{"formula": "PdNiP", "case": "(100) film, about 14 Å thick (on the ordered crystal's own axes), with Pt for the outermost Ni", "xc": "hybrid DFT (HSE06)", "theoretical band gap [eV]": 0.00}
{"formula": "TaCuZn2", "case": "(110) film, about 8 Å thick, with Co for the outermost Cu", "xc": "DFT (PBEsol)", "theoretical band gap [eV]": 0.00}
{"formula": "Rh2O3(II)-type Ga2O3", "case": "(100)-oriented surface, 11.0 Å thick film", "xc": "HISS", "theoretical band gap [eV]": 5.06, "experimental value": "bulk Ga2O3 (β, C2/m): optical gap = 4.7 eV (single crystal, (100) face, UV transmission)"}
{"formula": "Y2ScAlO6", "sg": "P2_1/c", "case": "(010)-oriented surface, 5.5 Å thick film", "xc": "hybrid DFT (HSE06)", "theoretical band gap [eV]": 4.56}
{"formula": "PtNb2Te6", "sg": "C2/m", "case": "atomically thin sheet, 1 monolayer", "xc": "rVV10", "theoretical band gap [eV]": 0.00}
{"formula": "SrIrZnSn", "sg": "R3m", "xc": "r2SCAN+SOC", "theoretical band gap [eV]": 0.00}
{"formula": "TiRu2Si", "sg": "Fm-3m", "case": "(110) surface, 10.5 Å film", "xc": "HISS", "theoretical band gap [eV]": 0.00, "experimental value": "bulk TiRu2Si (Fm-3m): band gap = 0.24 eV (polycrystal)"}
{"formula": "Lu2Te3", "sg": "R-3", "case": "(11-20)-oriented surface, 7.3 Å thick film", "xc": "DFT (r2SCAN)", "theoretical band gap [eV]": 1.55}